First-principles data

According to r2SCAN+D3(BJ), Ga6N5As (P31m, No. 157) has a V/N of 12.7 Å3/atom.

At the PET-OMat-S+D3(BJ) (machine-learned potential) level, ZrS3 (P21/m, No. 11) (uniaxial strain ∥ [100]: -2%) shows a V/N of 19.9 Å3/atom.

At the PBEsol level, Ga3InSc2N6 (P-3m1, No. 164) shows a V/N of 10.5 Å3/atom.

According to r2SCAN+rVV10, YFAt2 (Cm, No. 8) has a V/N of 29.6 Å3/atom.

According to PET-MAD-S 1.6+D3(BJ) (machine-learned potential), Zn4S2SeTe (Pm, No. 6) (uniaxial strain ∥ [100]: -1.6%) has a V/N of 21.9 Å3/atom.

According to GAM, CuNiSr2P2 (Amm2, No. 38) has a V/N of 20.7 Å3/atom.

At the r2SCAN level, Al2PAs (P-4m2) shows a V/N of 21.6 Å3/atom.

At the PBEsol level, CoWZrSi2 (I-4m2, No. 119) (+3% (110) biaxial strain) shows a V/N of 15.5 Å3/atom.

According to r2SCAN-L, Al4AuPt5Ca2 (Cmmm, No. 65) (uniaxial strain ∥ [001]: +1.5%) has a V/N of 18.3 Å3/atom.

According to LDA, Al5Cu (C2/m, No. 12) has a V/N of 14.9 Å3/atom.

At the r2SCAN level, V2Ca2O7 (P-1, No. 2) shows a V/N of 13.1 Å3/atom.

According to SevenNet-l3i5 (machine-learned potential), calcium ferrite-type Sc2SrO4 has a V/N of 12.8 Å3/atom.

According to HSE12s, Hf2ScLuGe8 (Cm, No. 8) has a V/N of 18.5 Å3/atom.

According to HSE06, In2YRbF6 (R3, No. 146) (under 1.5 GPa pressure) has a V/N of 20.2 Å3/atom.

According to rigid-ion Morse (force field), CaSr3O4 (Pm-3m, No. 221) (uniaxial strain ∥ [001]: +1%) has a V/N of 16.3 Å3/atom.

At the WC level, SrPbS2 (P4/mmm) shows a V/N of 26.5 Å3/atom.

At the PET-OMat-S+D3(BJ) (machine-learned potential) level, GaInSSe (R3m, No. 160) (-1% (0001) biaxial strain) shows a V/N of 24.7 Å3/atom.

At the BEEF-vdW level, AlWO4 (P21/c, No. 14) shows a V/N of 10.5 Å3/atom. When AlWO4 (C2/m) is measured, the volume is 9.78 Å³/atom (diffraction).

According to PET-OMat-S (machine-learned potential), V2CdZnCu2O8 (C2/m, No. 12) (+3% (001) biaxial strain) has a V/N of 12.8 Å3/atom.

At the BEEF-vdW level, orthorhombic Cu2GeSe3 (+1% (001) biaxial strain) shows a V/N of 23.2 Å3/atom. As measured, unstrained Cu2GeSe3 (Cc) has a volume of 21.48 Å³/atom (293 K, diffraction).

At the GAM level, Hg3ZnTe4 (Pm) (-3.6% uniaxial strain along [100]) shows a V/N of 36.8 Å3/atom.

At the HSE06 level, wurtzite ZnTe (P63mc) (+3% biaxial strain in the (11-20) plane) shows a V/N of 30.2 Å3/atom. Measurements on unstrained ZnTe (P63mc) find a volume of 27.59 Å³/atom (diffraction).

According to HSE06, Zr2CaTeO8 (Cmmm, No. 65) (+3% (001) biaxial strain) has a V/N of 13.3 Å3/atom.

At the HISS level, SnCoMnTi (F-43m, No. 216) (+1.5% (001) biaxial strain) shows a V/N of 13.6 Å3/atom.